Task: estimate the r2SCAN+rVV10 result for the (11$\bar{2}$0) face of InBP$_2$ (R3m) (t$_{film}$ = 7.2 Å).
Answer: VBM depth below vacuum 5.18 eV

Q: What does PBE+D3(BJ) give for a neutral beryllium monovacancy (6-fold site) in Be$_3$CS (P3m1) (-1.2% biaxial epitaxial strain on (0001) (ordered-phase indexing), 35-atom simulation cell)?
A: The average displacement of first-nearest-neighbor atoms away from the defect site is -0.061 angstrom and the maximum atomic displacement in the host lattice is 1.267 angstrom.

Q: What does r2SCAN+SOC give for a sheet of SnCuO2 (P4mm) (3 layers)?
A: The work function is 5.23 eV.

Q: What does DFT (r2SCAN) give for the (11-20) surface of NiAg (P-6m2) (8.1 Å film)?
A: The work function is 4.17 eV.

Task: estimate the DFT-PBEsol result for rock-salt InP (Fm-3m) (remark: doubtful).
Answer: density of states within about 0.4 eV of the Fermi energy 0.490 states/eV per atom

Task: estimate the DFT (LDA) result for CoRh (C2/m) (remark: doubtful: it includes the strain energy of another functional's geometry).
Answer: formation energy from the elements 0.07 eV/atom

Task: estimate the vdW-DF-cx result for the (11$\bar{2}$0) face of SrSi$_2$ (P$\bar{3}$m1) (t$_{film}$ = 4.0 Å).
Answer: work function 3.46 eV

Q: What does MS2 give for the (100) face of PdTiSi$_2$ (P2$_1$/m) (t$_{film}$ = 9.7 Å)?
A: The density of states within about 0.2 eV of the Fermi energy is 0.470 states/eV per atom.

Q: What does DFT-PBE give for the (001) face of B19 IrW (t$_{film}$ = 9.7 Å)?
A: The surface energy per unit area is 2.52 J/m^2.

Task: estimate the DFT (LDA) result for an isolated sheet of 2H-MoTe$_2$ (4L).
Answer: electron band mass 0.53 mₑ

Task: estimate the DFT-PBE result for ordered K$_{1.5}$Rb$_{0.5}$Pd$_3$Te$_4$ (C2).
Answer: hole conductivity effective mass (directional harmonic mean) 0.706 mₑ and formation energy referenced to the Fddd phases of Rb$_2$Pd$_3$Te$_4$ and K$_2$Pd$_3$Te$_4$ 0.642 meV/atom

Q: What does PET-OMat-S (machine-learned potential) give for MnTe (Fm$\bar{3}$m) (remark: not the ground state)?
A: The atomic volume is 23.9 Å³/atom.
As measured, MnTe (P63/mmc) has a volume of 25.08 Å³/atom (diffraction).

Q: What does MACE-MPA-0 (machine-learned potential) give for the neutral zirconium self-interstitial in ordered Hf$_{0.25}$Zr$_{0.5}$Ti$_{0.25}$O$_2$ (I$\bar{4}$) (24 atoms per supercell, pure elements as reference)?
A: The energy of formation is 2.03 eV.

Task: estimate the DFT (r2SCAN) result for lead incorporated on the gallium sublattice in zincblende GaP (F$\bar{4}$3m) (1 of 16 replaced) (remark: doubtful: it includes the strain energy of another functional's geometry).
Answer: substitution energy E$_{sub}$ 2.64 eV

Task: estimate the DFT-PBEsol result for NbC (P6$_3$/mmc).
Answer: density of states within about 0.2 eV of the Fermi energy 0.471 states/eV per atom and Fermi velocity averaged over the Fermi surface 5.036 10⁵ m/s

Task: estimate the HSE06@PBE result for the (10$\bar{1}$0) face of wurtzite GaN (t$_{film}$ = 11.0 Å).
Answer: electron affinity 3.68 eV
Measurements on the (10-10) surface of GaN (P63mc) find an electron affinity of 4.06 eV ((10-10) face, scanning tunnelling spectroscopy in vacuum).

Q: What does DFT (LDA) give for In$_3$AlSc$_2$N$_6$ (C2/m)?
A: The calculated E$_g$ is 2.17 eV.

Q: What does DFT-PBE give for the (100) face of θ-CuAl$_2$ (I4/mcm) (t$_{film}$ = 6.1 Å)?
A: The surface energy per unit area is 1.26 J/m^2.

Q: What does PBE+D3 give for Ba$_3$NaSbO$_6$ (R$\bar{3}$c) (remark: doubtful: it includes the strain energy of another functional's geometry)?
A: The formation energy from the elements is -2.28 eV/atom.

Task: estimate the DFT-PBEsol result for Na4Mg2Se3S (Fmm2).
Answer: bulk elastic modulus 25 GPa

Q: What does DFT-PBEsol give for the (11$\bar{2}$0) face of In$_3$NP$_2$ (P3m1) (t$_{film}$ = 7.9 Å)?
A: The VBM depth below vacuum is 5.25 eV.

Q: What does DFT-PBEsol give for a neutral selenium monovacancy (site 1 of 3) in a sheet of ordered MoSe$_{1.75}$S$_{0.25}$ (supercell size: 36 atoms) (remark: doubtful)?
A: The electron affinity is 4.31 eV.

Q: What does DFT-PBEsol give for Mn4CoNi3Al4Si4 (P-43m) (remark: doubtful: it includes the strain energy of another functional's geometry)?
A: The formation energy from the elements is -0.48 eV/atom.

Task: estimate the DFT-PBEsol result for Al$_7$CuMo$_2$Ta (Cm).
Answer: density of states within about 0.4 eV of the Fermi energy 0.407 states/eV per atom

Task: estimate the PET-OMat-S (machine-learned potential) result for a neutral nitrogen monovacancy (site 4 of 6) in ordered In$_{0.5}$Al$_{0.5}$N (P3m1) (36 atoms per supercell, pure elements as reference).
Answer: energy of formation 0.53 eV

Task: estimate the DFT (r2SCAN) result for Al$_4$Cd$_2$S$_7$O (R3m).
Answer: hole conductivity effective mass (directional harmonic mean) 0.811 mₑ and formation energy referenced to the Fd$\bar{3}$m phases of CdAl$_2$O$_4$ and CdAl$_2$S$_4$ 90.48 meV/atom

Task: estimate the HSE06@PBE result for an isolated sheet of WS$_2$.
Answer: VBM depth below vacuum 5.88 eV

Task: estimate the DFT (r2SCAN) result for nickel incorporated on the copper sublattice in delafossite InCuO$_2$ (1 of 7 replaced).
Answer: total spin magnetic moment of the cell 1.073 μB and highest spin moment of any atom 0.999 μB

Q: What does DFT-PBE give for a slab cut parallel to the (110) plane of AlAs (≈14 Å thick, As → P substitution at the outermost As sites)?
A: The electron affinity is 4.57 eV.

Q: What does DFT-PBEsol give for the (110) surface of Ti2HfCN2 (I4/mmm) (8.9 Å film)?
A: The density of states within about 0.2 eV of the Fermi energy is 0.305 states/eV per atom.

Task: estimate the PBE0@PBE result for a sheet of InGa2Se2S (Cm) (1 layer).
Answer: calculated E$_g$ (direct) 3.510 eV

Task: estimate the PET-MAD-S 1.6 (machine-learned potential) result for the (001) face of C49 HfSi$_2$ (Cmcm) (t$_{film}$ = 9.1 Å).
Answer: surface energy per unit area 1.78 J/m^2